CdSnO2 (P4mm) | LDA | calculated minimum direct energy gap 1.124 eV
NiCo2S4 (C2/m) | PET-OMat-S (machine-learned potential) (remark: without LO-TO splitting) | highest-frequency Γ mode without LO–TO splitting 374 1/cm [experimental value: NiCo2S4 (Fd-3m): highest zone-centre phonon 373 cm⁻¹ (nanostructure, Raman in argon)]
grattarolaite (Fe$_{3}$PO$_{7}$) | MACE-MPA-0 (machine-learned potential) (remark: not the ground state) | cell volume per atom 12.3 Å3/atom [experimental value: volume 11.54 Å³/atom (diffraction)]
marcasite ferrous disulfide (Pnnm, orthorhombic) | PBEsol | unit-cell parameter a 4.367 angstrom | unit cell dimension b 5.333 angstrom | length of lattice vector c 3.344 angstrom | ρ$_{calc}$ 5.115 g/cm3 | average nearest-neighbor distance 2.192 angstrom [experimental value: a = 4.445, b = 5.425, c = 3.386 Å (diffraction, on the paper's own axes), density 4.89 g/cm³ (marcasite)]